First-principles data

compound & space group & measured & method & remark & result \\
\hline
NiTi$_{5}$Sb$_{3}$ & P6$_{3}$/mcm & - & r2SCAN meta-GGA & the magnetic order is undecided & largest site-resolved magnetic moment 0.19 μ_B; magnetic polarization J 0.00 T; abs((N_↑ − N_↓)/(N_↑ + N_↓)) at E$_{F}$ 0.0 %; FM stabilisation energy against the most favourable competing order 0.0 meV per magnetic atom \\
GaCo$_{2}$S$_{3}$Cl & Cm & - & r2SCAN meta-GGA & - & largest site-resolved magnetic moment 2.27 μ_B; magnetic polarization J 0.00 T; FM stabilisation energy against the most favourable competing order -108.1 meV per magnetic atom \\
NiFeW$_{2}$Si$_{2}$ & Cmcm & - & r2SCAN meta-GGA & - & largest site-resolved magnetic moment 1.39 μ_B; magnetic polarization J 0.00 T; abs((N_↑ − N_↓)/(N_↑ + N_↓)) at E$_{F}$ 0.0 %; FM stabilisation energy against the most favourable competing order -27 meV per magnetic atom \\
BeY$_{3}$I$_{3}$ & P$\bar{3}$1m & - & r2SCAN meta-GGA & - & largest site-resolved magnetic moment 0.14 μ_B; magnetic polarization J 0.04 T; abs((N_↑ − N_↓)/(N_↑ + N_↓)) at E$_{F}$ 34 %; FM stabilisation energy against the most favourable competing order 29 meV per magnetic atom \\
Cr$_{2}$MnLi$_{3}$O$_{6}$ & P$\bar{1}$ & - & r²SCAN+U & - & largest site-resolved magnetic moment 3.32 μ_B; magnetic polarization J 0.00 T; FM stabilisation energy against the most favourable competing order -45 meV per magnetic atom \\
RuReO6 & R-3 & - & r2SCAN meta-GGA & - & largest site-resolved magnetic moment 0.99 μ_B; magnetic polarization J 0.00 T; abs((N_↑ − N_↓)/(N_↑ + N_↓)) at E$_{F}$ 0.0 %; FM stabilisation energy against the most favourable competing order -131.6 meV per magnetic atom \\
TiFeLiO$_{4}$ & P4$_{1}$22 & TiFeLiO4 (spinel, Fd-3m): saturation moment per atom 0.02 μB (quenched from 1000 °C) & r²SCAN+U & - & largest site-resolved magnetic moment 3.80 μ_B; magnetic polarization J 0.00 T; FM stabilisation energy against the most favourable competing order -17 meV per magnetic atom \\
ReF4 & P2/c & - & r²SCAN+rVV10 & - & largest site-resolved magnetic moment 1.28 μ_B; magnetic polarization J 0.00 T; FM stabilisation energy against the most favourable competing order -7 meV per magnetic atom \\
CaFe3O6 & C2/c & - & r2SCAN meta-GGA & - & largest site-resolved magnetic moment 3.41 μ_B; magnetic polarization J 0.00 T; FM stabilisation energy against the most favourable competing order -302.3 meV per magnetic atom \\
V$_{4}$LiO$_{5}$ & P$\bar{1}$ & - & r2SCAN meta-GGA & - & largest site-resolved magnetic moment 1.96 μ_B; magnetic polarization J 0.01 T; abs((N_↑ − N_↓)/(N_↑ + N_↓)) at E$_{F}$ 34 %; FM stabilisation energy against the most favourable competing order -305.6 meV per magnetic atom \\
MnCuGd$_{2}$O$_{6}$ & P2$_{1}$/c & - & DFT (PBE) & - & largest site-resolved magnetic moment 6.79 μ_B; magnetic polarization J 1.22 T; abs((N_↑ − N_↓)/(N_↑ + N_↓)) at E$_{F}$ 100 %; FM stabilisation energy against the most favourable competing order -5 meV per magnetic atom \\
MnMgLa$_{2}$O$_{6}$ & R$\bar{3}$ & - & r²SCAN+U & - & largest site-resolved magnetic moment 2.57 μ_B; magnetic polarization J 0.00 T; FM stabilisation energy against the most favourable competing order -4 meV per magnetic atom \\
ReRhFeO$_{6}$ & P$\bar{4}$2$_{1}$m & - & r²SCAN+rVV10 & - & largest site-resolved magnetic moment 3.73 μ_B; magnetic polarization J 0.00 T; FM stabilisation energy against the most favourable competing order -96.1 meV per magnetic atom \\
MgEuK$_{4}$Te$_{4}$ & I222 & - & DFT (PBE) & - & largest site-resolved magnetic moment 6.85 μ_B; magnetic polarization J 0.19 T; FM stabilisation energy against the most favourable competing order 0.0 meV per magnetic atom \\
GdN & Fm-3m & saturation moment per atom 3.5 μB; GdN (Fm-3m): ordered moment 7 μB (film, 79.4 nm, for Gd, SQUID saturation magnetisation) & r2SCAN meta-GGA & - & largest site-resolved magnetic moment 6.93 μ_B; magnetic polarization J 2.65 T; abs((N_↑ − N_↓)/(N_↑ + N_↓)) at E$_{F}$ 100 %; FM stabilisation energy against the most favourable competing order 10 meV per magnetic atom \\
Cu$_{2}$Ac$_{2}$O$_{5}$ & Pbam & - & r2SCAN meta-GGA & - & largest site-resolved magnetic moment 0.52 μ_B; magnetic polarization J 0.00 T; FM stabilisation energy against the most favourable competing order -33 meV per magnetic atom \\
OsMn$_{3}$O$_{6}$ & P1 & - & r²SCAN+U & - & largest site-resolved magnetic moment 4.00 μ_B; magnetic polarization J 0.32 T; FM stabilisation energy against the most favourable competing order -8 meV per magnetic atom \\
KMnF$_{4}$ (potassium tetrafluoromanganate(III)) & P2$_{1}$/c & KMnF4 (phase not stated): ordered moment 3.06 μB (for Mn, 1.6 K, neutron powder diffraction) & r²SCAN+U & the magnetic order is undecided & largest site-resolved magnetic moment 3.27 μ_B; magnetic polarization J 0.54 T; FM stabilisation energy against the most favourable competing order 0.0 meV per magnetic atom \\
MnTl$_{4}$S$_{3}$ & P$\bar{3}$m1 & - & r2SCAN meta-GGA & - & largest site-resolved magnetic moment 4.39 μ_B; magnetic polarization J 0.00 T; FM stabilisation energy against the most favourable competing order -8 meV per magnetic atom \\
MoFe$_{3}$Sr$_{4}$O$_{12}$ & Cm & - & r²SCAN+U & - & largest site-resolved magnetic moment 3.79 μ_B; magnetic polarization J 0.00 T; FM stabilisation energy against the most favourable competing order -162 meV per magnetic atom \\
CoO (cobalt(II) oxide) & R3m & CoO (NaCl type): ordered moment 3.8 μB (for Co, low temperature, type 2 structure, moment 11.5 deg from [001], neutron diffraction) & r²SCAN+U & - & largest site-resolved magnetic moment 2.50 μ_B; magnetic polarization J 0.00 T; abs((N_↑ − N_↓)/(N_↑ + N_↓)) at E$_{F}$ 0.0 %; FM stabilisation energy against the most favourable competing order -36 meV per magnetic atom \\
CaCu5-type Ni$_{5}$Y & - & - & r2SCAN meta-GGA & - & largest site-resolved magnetic moment 0.50 μ_B; magnetic polarization J 0.27 T; abs((N_↑ − N_↓)/(N_↑ + N_↓)) at E$_{F}$ 52 %; FM stabilisation energy against the most favourable competing order 26 meV per magnetic atom \\
Cr$_{2}$SeS$_{2}$ & P$\bar{1}$ & - & r2SCAN meta-GGA & - & largest site-resolved magnetic moment 2.71 μ_B; magnetic polarization J 0.00 T; FM stabilisation energy against the most favourable competing order -8 meV per magnetic atom \\
Ta$_{4}$Co$_{2}$O$_{13}$ & C2/m & - & r²SCAN+U & - & largest site-resolved magnetic moment 2.93 μ_B; magnetic polarization J 0.00 T; FM stabilisation energy against the most favourable competing order -74 meV per magnetic atom \\